{"formula": "NaCl-type tin antimonide", "case": "+1% axial strain in the [001] direction", "experimental value": "unstrained SnSb (Fm-3m): volume = 28.79 Å³/atom (diffraction)", "xc": "MACE-MPA-0 (machine-learned potential)", "volume [Å³/atom]": 29.6}
{"formula": "CsVBr3", "sg": "P63/mmc", "case": "+3% biaxial strain in the (0001) plane", "experimental value": "unstrained CsVBr3 (P63/mmc): a = 7.57, c = 6.32 Å (diffraction)", "xc": "DFT-PBEsol", "lattice constant a [Å]": 7.684, "lattice constant c [Å]": 6.345, "density [g/cm³]": 4.336, "mean distance to the nearest neighbour [Å]": 2.857, "shortest distance from V to its first shell of neighbours [Å]": 2.610, "longest distance from V to its first shell of neighbours [Å]": 2.610}
{"formula": "Ge2BiTaO6", "sg": "Amm2", "xc": "MACE-MPA-0 (machine-learned potential)", "remark": "without LO-TO splitting", "highest zone-center phonon frequency [cm-1]": 755}
{"formula": "La2LuAlO6", "sg": "C2/m", "case": "-2.4% axial strain in the [010] direction", "xc": "optB88-vdW", "mean electron effective mass [m_e]": 0.89}
{"formula": "wurtzite aluminum antimonide", "sg": "P6_3mc", "experimental value": "AlSb (F-43m): volume = 28.86 Å³/atom (diffraction)", "xc": "PET-MAD-S 1.6+D3(BJ) (machine-learned potential)", "volume [Å³/atom]": 29.1}
{"formula": "TaMo3S5Se3", "sg": "Pm", "xc": "PBE+D3(BJ)", "density of states within about 0.4 eV of the Fermi level [states/eV per atom]": 0.233}
{"formula": "CsSn4As3", "sg": "P4/mmm", "xc": "DFT-PBEsol", "volume [Å³/atom]": 32.2}
{"formula": "rhombohedral cadmium titanate", "xc": "DFT (r2SCAN)", "remark": "doubtful: it includes the strain energy of another functional's geometry", "energy relative to the Imma structure [meV/atom]": -36.91}
{"formula": "SiS2-type beryllium chloride", "case": "(100)-plane biaxial strain: -2%", "experimental value": "BeCl2 (Ibam): a = 5.285, b = 9.807, c = 5.227 Å (diffraction, on the paper's own axes); unstrained BeCl2 (orthorhombic, Ibam): density = 1.899 g/cm³ (298 K)", "xc": "r2SCAN+D3(BJ)", "lattice constant a [Å]": 5.259, "lattice constant b [Å]": 9.539, "lattice constant c [Å]": 5.099, "density [g/cm³]": 2.075, "mean distance to the nearest neighbour [Å]": 2.017, "shortest distance from Be to its first shell of neighbours [Å]": 2.017}
{"formula": "ordered W0.5Mo0.5Al5", "sg": "P312", "case": "-0.5% axial strain in the [11-20] direction", "xc": "DFT-PBE", "calculated band gap [eV]": 0.00}
{"formula": "Lu2Se3", "sg": "R-3c", "xc": "TPSS", "remark": "doubtful: the result may have an error that comes from the set-up or the analysis", "hole mass (harmonic mean over directions) [m_e]": 0.323}
{"formula": "TiMoCN", "sg": "P3m1", "case": "+1% uniaxial deformation along [1-100], cell otherwise fixed", "xc": "DFT-PBE", "mean distance to the nearest neighbour [Å]": 2.164, "shortest distance from Ti to its first shell of neighbours [Å]": 2.131, "longest distance from Ti to its first shell of neighbours [Å]": 2.245}
{"formula": "ZrSiC2", "sg": "P3m1", "case": "(0001)-plane biaxial strain: +0.8%", "xc": "DFT-PBEsol", "mean electron effective mass [m_e]": 0.69}
{"formula": "CaZn2S2Te", "sg": "Imm2", "xc": "MACE-MPA-0 (machine-learned potential)", "volume [Å³/atom]": 26.8}
{"formula": "zinc blende ZnSe", "case": "(001)-plane biaxial strain: +2.4%", "experimental value": "unstrained ZnSe (F-43m): volume = 22.55 Å³/atom (diffraction)", "xc": "Stillinger-Weber (force field)", "volume [Å³/atom]": 23.3}
{"formula": "LiInHf2O6", "sg": "R3", "case": "+2% uniaxial deformation along [0001], cell otherwise fixed", "xc": "DFT-PBEsol", "mean distance to the nearest neighbour [Å]": 2.045, "shortest distance from O to its first shell of neighbours [Å]": 2.023, "longest distance from O to its first shell of neighbours [Å]": 2.254}
{"formula": "SnSi4Ge11", "sg": "Pm", "xc": "hybrid DFT (HSE06)", "calculated band gap [eV]": 0.66}
{"formula": "ordered GeS0.5Se0.5", "case": "2D slab", "xc": "rev-vdW-DF2", "electron affinity [eV]": 3.68}
{"formula": "Sr4VMo2O12", "sg": "P-1", "xc": "DFT (r2SCAN)", "largest spin moment on one atom [μB]": 0.950}
{"formula": "SnAl2HfO6", "sg": "P4/mmm", "xc": "MACE-MPA-0+D3(BJ) (machine-learned potential)", "elastic constant C44 [GPa]": 133.0, "Poisson's ratio (Hill average)": 0.249, "longitudinal speed of sound in a polycrystal [km/s]": 7.020, "transverse speed of sound in a polycrystal [km/s]": 4.056, "elastic Debye temperature [K]": 619.0}
{"formula": "AlBN2", "sg": "Amm2", "xc": "hybrid DFT (HSE06)", "calculated smallest direct gap [eV]": 3.980}
{"formula": "PdAuSb", "sg": "P4/nmm", "xc": "MACE-MPA-0 (machine-learned potential)", "formation energy [eV/atom]": -0.16}
{"formula": "Al3PAs2", "sg": "I-4m2", "xc": "DFT (LDA)", "hole mass (harmonic mean over directions) [m_e]": 0.273, "shear modulus (Hill average) [GPa]": 44.94, "Young's modulus (Hill average) [GPa]": 113.3, "elastic constant C11 [GPa]": 148.0, "elastic constant C12 [GPa]": 30.97}
{"formula": "Li2AgBi", "sg": "Pm-3m", "xc": "DFT-PBE", "remark": "doubtful: it includes the strain energy of another functional's geometry", "energy relative to the Fm-3m order [meV/atom]": 60.30}
{"formula": "rock-salt ZrC", "sg": "Fm-3m", "experimental value": "volume = 12.98 Å³/atom (298 K, diffraction)", "xc": "DFT-PBE", "volume [Å³/atom]": 13.1}
{"formula": "TiSiC2", "sg": "P6_3mc", "case": "+3% biaxial strain parallel to (0001), zero out-of-plane strain", "xc": "hybrid DFT (HSE06)", "calculated smallest direct gap [eV]": 1.930}
{"formula": "Sn4S5Se2Te", "sg": "Cm", "case": "(001)-plane biaxial strain: +0.75%", "xc": "PET-MAD-S 1.6 (machine-learned potential)", "volume [Å³/atom]": 26.1}
{"formula": "cubic double perovskite Sr2AlSbO6", "xc": "DFT-PBE", "static dielectric constant": 20.8}
{"formula": "rock-salt CaSe", "sg": "Fm-3m", "case": "+2.4% uniaxial strain along [111]", "xc": "DFT (LDA)", "energy relative to the unstrained cell [meV/atom]": 3.197, "uniaxial stress, positive in tension [GPa]": 1.815}
{"formula": "ordered AlP0.5As0.5", "sg": "R3m", "xc": "DFT-PBE", "static dielectric constant": 10.9}
{"formula": "Al4NPAs2", "sg": "R3m", "xc": "DFT-PBEsol", "lattice constant a [Å]": 3.754, "lattice constant c [Å]": 37.14, "density [g/cm³]": 3.327, "mean distance to the nearest neighbour [Å]": 2.225}
{"formula": "InScO3", "sg": "P6_3/mmc", "case": "at the lattice parameters of InGaO3", "xc": "hybrid DFT (HSE06)", "calculated smallest direct gap [eV]": 4.671}